First-principles data

With PBEsol, we obtain for silver nitrate (AgNO3) (R3m) a cell volume per atom of 12.1 Å³ per atom. Experimentally, AgNO3 (Pbca) has a volume of 12.97 Å³/atom (diffraction).